Computed values

formula	symmetry	case	method	remark	top zone-centre optical mode [cm-1]	experiment
Ta2NbPd	P4/mmm, no. 123	-	GGA-PBEsol	without LO-TO splitting	226	-
Nb3WMo4	P4/mmm	-	PET-MAD-S 1.6 (machine-learned potential)	without LO-TO splitting	242	-
Hg3In3As2PSe3	Cm, no. 8	(010) plane strained biaxially by +3%	r²SCAN	without LO-TO splitting	303	-
CsBrF6	R-3m	+2.25% biaxial strain in the (11-20) plane, other dimensions held	HISS+SOC	without LO-TO splitting	619	unstrained CsBrF6 (R-3): highest zone-centre phonon = 562 cm⁻¹ (powder, Raman)
SrLa2S2F4	I4/mmm	+1% biaxial strain in the (001) plane, other dimensions held	PET-MAD-S 1.6 (machine-learned potential)	without LO-TO splitting	365	-
LiAuH2	R-3m, no. 166	-	PBEsol+D3	without LO-TO splitting	2033	-
Ni7Au	Fm-3m	-	MACE-MPA-0 (machine-learned potential)	without LO-TO splitting	278	-
Au2InAlSe4	I-4	-	GGA-PBEsol	without LO-TO splitting	328	-
VMoTaO6	P42nm, no. 102	-	MACE-MPA-0 (machine-learned potential)	not the ground state; without LO-TO splitting	794	-
Ti3S5Se	P3m1, no. 156	-	rVV10	without LO-TO splitting	364	-
Sc2Fe3Ir	R-3m, no. 166	-	HSE	doubtful; without LO-TO splitting	326	-
BeCdZn2S4	Amm2, no. 38	-	r²SCAN	without LO-TO splitting	485	-
ZrTi2TaN4	R3m, no. 160	-	PET-OMAD-S (machine-learned potential)	without LO-TO splitting	590	-
VSnS3Se	Pm, no. 6	-	r2SCAN+D3(BJ)	without LO-TO splitting	332	-
Li2MgZnBi2	P-4m2	-	BLYP	without LO-TO splitting	288	-
ferroelectric NaNO2	-	-	r²SCAN	without LO-TO splitting	1367	highest zone-centre phonon = 1320 cm⁻¹ (ferroelectric, 298 K, A1 internal mode nu1, only TO modes listed)
LiGaSTe	I212121	-	r²SCAN	without LO-TO splitting	333	-
ScNbCo4	F-43m	-	r²SCAN	without LO-TO splitting	341	-
MgHg2Zn3Te6	P3m1, no. 156	[0001] axis strained uniaxially by -3.6%	r²SCAN	without LO-TO splitting	282	-
YSF	Pnma	-	GGA-PBEsol	without LO-TO splitting	352	-
HfTi3Mo2Pt2	I4mm	+2.4% biaxial strain in the (110) plane	PET-OMat-S (machine-learned potential)	without LO-TO splitting	266	-
La4Ti3O12	R-3, no. 148	-	r²SCAN	without LO-TO splitting	756	-
Mg2Cd3S4Se	Imm2, no. 44	(001) plane strained biaxially by +1.5%	GGA-PBEsol	without LO-TO splitting	353	-
BeZn2Se2Te	P3m1, no. 156	-	GGA-PBEsol	without LO-TO splitting	522	-